Calculated properties

Pb2FeNbO6 in Fm-3m; HSE06 (remark: not the ground state); calculated band gap: 2.53 eV; vs measured: PbFe0.5Nb0.5O3 (perovskite, Cm): band gap = 2.67 eV (ceramic)
MgZnS2 in P3m1; HSE06; calculated smallest direct gap: 3.639 eV; hole mass (harmonic mean over directions): 0.534 m_e